Formula; Space group; System; Method; Result; measured
Ba2MgMoO6; Fm-3m; -; DFT (r2SCAN); computed least direct gap 2.55 eV; band gap = 2.7 eV (powder, diffuse reflectance)
Pb₂GaOsO₆; C2/m; -; DFT (r2SCAN); "largest atomic moment 1.30 μB; magnetisation 0.00 T; lead of parallel spins over the best other order -50.8 meV per magnetic atom"; -
MnFe₂SiN₄; P222₁; element: Fe; DFT (r2SCAN); "range of the isomer shifts of ⁵⁷Fe's sites 0.02 mm/s; quadrupole splitting of ⁵⁷Fe 1.57 mm/s"; -
KEu2BiO; P4/mmm; -; DFT (r2SCAN); "density 7.13 g/cm³; energy above competing phases 112 meV/atom; cohesive energy 3.69 eV/atom; states at Fermi level 0.25 per eV per atom"; -
Ga₂Cr₃O₈; C2/m; -; hybrid DFT (HSE06); band gap by HSE06 1.70 eV; -
AgTcCl₆; C2/c; -; r2SCAN+rVV10; "largest atomic moment 1.69 μB; magnetisation 0.13 T; size of the spin polarisation at Fermi level 99 %; lead of parallel spins over the best other order 70 meV per magnetic atom"; -
Heusler ScCu₂In(111) surface; -; -; DFT (r2SCAN); surface energy 1.54 J/m2; -
TiV4C4; I4/m; -; DFT (r2SCAN); bulk modulus 237 GPa; -